{"formula": "In2AlN2As", "sg": "Pm", "xc": "DFT (PBEsol)", "minimum first-shell distance around N [angstrom]": 1.900, "maximum distance from N to its first-shell neighbors [angstrom]": 2.419}
{"formula": "Pb2FeBiO6", "sg": "Fm-3m, cubic", "xc": "DFT (PBEsol)", "remark": "not the ground state", "unit-cell edge length a [angstrom]": 8.136, "density ρ [g/cc]": 9.559, "average nearest-neighbor distance ⟨dNN⟩ [angstrom]": 2.097, "minimum first-shell distance around Bi [angstrom]": 2.212, "maximum distance from Bi to its first-shell neighbors [angstrom]": 2.212}
{"formula": "α-Mg", "xc": "AM05", "electronic DOS in a window of about ±0.2 eV centered on the Fermi energy [states/eV per atom]": 0.425, "average electron speed at the Fermi level [10⁵ m/s]": 9.111}
{"formula": "W3TeO12", "sg": "Cm, monoclinic", "case": "at 5 GPa", "xc": "DFT (PBEsol)", "mean atomic volume [A^3/atom]": 13.5}
{"formula": "MgZnV2F10", "sg": "C2, monoclinic", "xc": "optB88-vdW", "enthalpy of formation [eV/atom]": -3.13}
{"formula": "PbCdSSe", "sg": "R3m, rhombohedral", "case": "-2% uniaxial strain along [0001]", "xc": "MACE-MPA-0 (machine-learned potential)", "E_strain [meV per atom]": 1.614, "stress along the uniaxial loading direction (positive for tension) [GPa]": -1.015}
{"formula": "B3InP4", "sg": "P-4m2, tetragonal", "xc": "MACE-MPA-0 (machine-learned potential)", "lowest ω_opt(Γ) (< 0 if imaginary) [cm^-1]": 74.24}
{"formula": "CrF2", "sg": "P2_1/c, monoclinic", "case": "+2.4% biaxial strain in the (100) plane", "xc": "r²SCAN+rVV10", "remark": "without LO-TO splitting", "highest-frequency Γ mode without LO–TO splitting [cm^-1]": 507}
{"formula": "HfO2", "sg": "P42/nmc", "case": "at 8 GPa", "xc": "DFT (PBEsol)", "lowest ω_opt(Γ) (< 0 if imaginary) [cm^-1]": 113.3, "mean clamped-ion dielectric constant": 5.172, "expt.": "HfO2 (phase not stated) at ambient pressure: electronic permittivity 4 (from refractive index squared)"}
{"formula": "YInGa4Al2N8", "sg": "Pm, monoclinic", "xc": "DFT (PBEsol)", "minimum first-shell distance around Y [angstrom]": 2.121, "maximum distance from Y to its first-shell neighbors [angstrom]": 2.226}
{"formula": "Zr2TaNb2N5", "sg": "Imm2, orthorhombic", "case": "+2% uniaxial strain along [100]", "xc": "SevenNet-l3i5 (machine-learned potential)", "E_strain [meV per atom]": 2.834, "stress along the uniaxial loading direction (positive for tension) [GPa]": 3.977}
{"formula": "W3S5Se", "case": "two-dimensional crystal, +2.25% uniaxial strain along a shortest lattice vector, other dimensions held", "xc": "Stillinger-Weber (force field)", "E_strain [meV per atom]": 5.595, "uniaxial membrane stress (negative in compression) [N/m]": 2.718}
{"formula": "AuLiZn2", "sg": "Fm-3m, cubic", "xc": "DFT (PBEsol)", "computed band gap [eV]": 0.00}
{"formula": "B6N5P", "sg": "R32", "xc": "rVV10", "elastic constant C13 [GPa]": -0.66, "elastic constant C33 [GPa]": 32.68, "elastic constant C44 [GPa]": 1.84, "Poisson's ratio from the Hill-averaged bulk and shear moduli": 0.245}
{"formula": "HfSnO4", "sg": "Pmma, orthorhombic", "case": "-1.5% biaxial strain in the (100) plane", "xc": "PET-MAD-S 1.6 (machine-learned potential)", "E_strain [meV per atom]": 6.563, "average in-plane stress (σxx + σyy)/2 (tensile > 0) [GPa]": -3.522}
{"formula": "Ti4PdPt3Si4", "sg": "P-43m", "xc": "PET-MAD-S 1.6 (machine-learned potential)", "enthalpy of formation [eV/atom]": -0.94}
{"formula": "Cs2SnGeI6", "sg": "P4/m, tetragonal", "case": "-3% uniaxial strain along [001]", "xc": "DFT (PBE)", "stress along the uniaxial loading direction (positive for tension) [GPa]": -1.037}
{"formula": "Pt6PbSi2", "sg": "P-62m", "xc": "PET-OMAD-S (machine-learned potential)", "enthalpy of formation [eV/atom]": -0.32}
{"formula": "SiO2", "sg": "Pna2_1, orthorhombic", "case": "+3% biaxial strain in the (001) plane", "xc": "DFT (PBE)", "computed band gap [eV]": 5.42, "expt.": "unstrained SiO2 (phase not stated): band gap 9.0 eV (300 K)"}
{"formula": "Sc5AlN6", "sg": "P-3m1, trigonal", "xc": "r2SCAN meta-GGA", "mean atomic volume [A^3/atom]": 10.9}
{"formula": "Hf2Zr3N5", "sg": "I4/mmm", "xc": "DFT (PBEsol)", "unit-cell edge length a [angstrom]": 3.198, "lattice parameter c [angstrom]": 22.70, "density ρ [g/cc]": 10.02, "average nearest-neighbor distance ⟨dNN⟩ [angstrom]": 2.249}
{"formula": "B1 HfC", "xc": "DFT (PBEsol)", "Poisson's ratio from the Hill-averaged bulk and shear moduli": 0.197, "isotropic aggregate VP [km s⁻¹]": 6.299, "polycrystalline shear wave velocity [km s⁻¹]": 3.868, "θD^el [K]": 552.0, "expt.": "Poisson's ratio 0.166 (ceramic), Debye temperature 549 K (NaCl type, calorimetric)"}
{"formula": "ordered Mg0.2Zn0.8O", "sg": "C2/m, monoclinic", "case": "-1.5% biaxial strain in the (001) plane", "xc": "DFT (PBEsol)", "lowest ω_opt(Γ) (< 0 if imaginary) [cm^-1]": 126.7, "mean clamped-ion dielectric constant": 4.861, "mean long-wavelength refractive index": 2.205}
{"formula": "Cu3Au-type Pt3Sn", "xc": "DFT (PBE)", "mean atomic volume [A^3/atom]": 16.7, "expt.": "volume 16.00 Å³/atom (diffraction)"}
{"formula": "AuCuSn2", "sg": "P-3m1, trigonal", "xc": "LDA (VWN)", "electronic DOS in a window of about ±0.2 eV centered on the Fermi energy [states/eV per atom]": 0.324, "average electron speed at the Fermi level [10⁵ m/s]": 11.26}
{"formula": "W3ZrSe8", "sg": "Pmm2, orthorhombic", "xc": "PBE+D3(BJ)", "mean atomic volume [A^3/atom]": 20.8}
{"formula": "wurtzite ZnTe", "sg": "P6_3mc, hexagonal", "case": "-3% uniaxial strain along [0001]", "xc": "PET-OMat-S+D3(BJ) (machine-learned potential)", "mean atomic volume [A^3/atom]": 27.8, "expt.": "unstrained ZnTe (P63mc): volume 27.59 Å³/atom (diffraction)"}
{"formula": "SnZrTiS6", "case": "two-dimensional crystal", "xc": "DFT (PBE)", "E_vac − E_CBM [eV]": 5.91}
{"formula": "MoSe2", "case": "two-dimensional crystal", "xc": "HSE06 hybrid DFT", "E_vac − E_CBM [eV]": 3.59}
{"formula": "alpha-Ta5Si3", "sg": "I4/mcm", "xc": "PET-OMat-S (machine-learned potential)", "mean atomic volume [A^3/atom]": 16.0, "expt.": "volume 15.76 Å³/atom (diffraction)"}
{"formula": "ordered ZnS0.5Se0.5", "sg": "P3m1, trigonal", "xc": "Stillinger-Weber (force field)", "mean atomic volume [A^3/atom]": 21.4}
{"formula": "HfZrO4", "sg": "I41/a", "xc": "r2SCAN meta-GGA", "unit-cell edge length a [angstrom]": 5.066, "lattice parameter c [angstrom]": 10.40, "density ρ [g/cc]": 8.302, "average nearest-neighbor distance ⟨dNN⟩ [angstrom]": 2.052, "minimum first-shell distance around Hf [angstrom]": 2.046, "maximum distance from Hf to its first-shell neighbors [angstrom]": 2.046}